{"compound": "Sc5SbAs2", "space_group": "Pnma", "system": "no spin", "method": "r²SCAN+rVV10", "volume [Å³/atom]": 21.0}
{"compound": "HeLa16", "space_group": "P3m1", "system": "no spin", "method": "DFT-r2SCAN", "volume [Å³/atom]": 35.7}
{"compound": "Mg3SeS2", "space_group": "Cmc21", "method": "DFT-HSE06", "volume [Å³/atom]": 23.8}
{"compound": "In2BaO4", "space_group": "P6_322", "method": "DFT-r2SCAN", "volume [Å³/atom]": 19.3, "experiment": "In2BaO4 (P21/c): volume 14.68 Å³/atom (diffraction)"}
{"compound": "AlB2-type CrB2", "method": "DFT-PBEsol", "volume [Å³/atom]": 7.5, "experiment": "volume 7.82 Å³/atom (diffraction)"}
{"compound": "VTi2C3", "space_group": "Immm", "method": "DFT-r2SCAN", "volume [Å³/atom]": 9.7}
{"compound": "Zn2Ni9Mo", "space_group": "P4/mmm", "method": "DFT-r2SCAN", "volume [Å³/atom]": 11.2}
{"compound": "BaCsI3", "space_group": "Cmcm", "method": "r²SCAN+rVV10", "volume [Å³/atom]": 50.6}
{"compound": "Pt3Sc5", "space_group": "P6_3/mcm", "method": "DFT-r2SCAN", "volume [Å³/atom]": 19.4}
{"compound": "Be2Si2AsP3", "space_group": "C2", "method": "DFT-HSE06", "volume [Å³/atom]": 17.1}
{"compound": "Gd6Ni12Ga4H", "space_group": "Im-3m", "method": "DFT-r2SCAN", "volume [Å³/atom]": 15.1}
{"compound": "Zr48BO23", "space_group": "P-31m", "system": "no spin", "method": "DFT-r2SCAN", "volume [Å³/atom]": 16.0}
{"compound": "Ru4V3Si", "space_group": "Im-3m", "method": "DFT-r2SCAN", "volume [Å³/atom]": 13.1}
{"compound": "Hg7Pt2Rb3", "space_group": "I4/mmm", "method": "r²SCAN+rVV10", "volume [Å³/atom]": 32.9}
{"compound": "K2PtAs2", "space_group": "Cmcm", "method": "r²SCANh", "volume [Å³/atom]": 28.2}
{"compound": "SrSi2O5", "space_group": "P-1", "method": "r²SCAN+rVV10", "volume [Å³/atom]": 11.0}
{"compound": "GaFeMn", "space_group": "Pnma", "method": "DFT-r2SCAN", "volume [Å³/atom]": 13.2}
{"compound": "Sn7Co2La3", "space_group": "Cmmm", "method": "r²SCAN+rVV10", "volume [Å³/atom]": 24.4, "experiment": "volume 24.28 Å³/atom (diffraction)"}
{"compound": "Ni2As", "space_group": "P-62m", "method": "DFT-r2SCAN", "volume [Å³/atom]": 12.2}
{"compound": "VHf4Sr23O32", "space_group": "Cmmm", "method": "r²SCAN0", "volume [Å³/atom]": 16.9}
{"compound": "TiLaO2N", "space_group": "I2_12_12_1", "method": "r²SCANh", "volume [Å³/atom]": 12.2}
{"compound": "Cu3PdCa4", "space_group": "Pmm2", "method": "DFT-r2SCAN", "volume [Å³/atom]": 23.6}
{"compound": "lithium niobate-type TiMgO3", "method": "DFT-r2SCAN", "volume [Å³/atom]": 10.2, "experiment": "TiMgO3 (R-3): volume 10.26 Å³/atom (diffraction)"}
{"compound": "Fe4Pd", "space_group": "Fmmm", "method": "DFT-r2SCAN", "volume [Å³/atom]": 12.7}
{"compound": "V4BaO8", "space_group": "C2/m", "method": "DFT-HSE06", "volume [Å³/atom]": 14.5}
{"compound": "SnPtZr", "space_group": "F-43m", "method": "DFT-r2SCAN", "volume [Å³/atom]": 21.6}
{"compound": "FeBe15S16", "space_group": "I-43m", "method": "DFT-r2SCAN", "volume [Å³/atom]": 14.8}
{"compound": "Ni3Sc2Ge5", "space_group": "Cmc2_1", "method": "DFT-r2SCAN", "volume [Å³/atom]": 15.1}
{"compound": "Sr2Te5", "space_group": "Cmcm", "method": "r²SCAN+rVV10", "volume [Å³/atom]": 33.2}
{"compound": "AgHf36Ge12N12", "space_group": "Pm", "system": "no spin", "method": "DFT-r2SCAN", "volume [Å³/atom]": 16.4}
{"compound": "ZrNi2Ge", "space_group": "Pnma", "method": "DFT-r2SCAN", "volume [Å³/atom]": 14.3}
{"compound": "Ac4GeSe3", "space_group": "I4/mmm", "method": "r²SCAN+rVV10", "volume [Å³/atom]": 32.1}